Simulation summary

SnTe (R-3m) was studied in r2SCAN+rVV10, where its modulus of rigidity (G) equals 17 GPa and its Young's modulus E equals 41 GPa. As measured, SnTe (Fm-3m) has a shear modulus of 20.8 GPa (isotropic average of measured elastic constants) and a Young's modulus of 51.2 GPa (ultrasonic pulse echo). TiGe5 (C2/m) was studied in DFT (r2SCAN), where its total magnetic moment per atom equals 0.00 μB per atom. Within DFT (r2SCAN), the (331) surface of Fe2MoAl (Fm-3m) is found to have a vacuum work function of 4.43 eV. YNiO(PO4) (P21/c) was studied in r2SCAN+U+rVV10, where its volumetric mass density equals 4.43 g cm⁻³.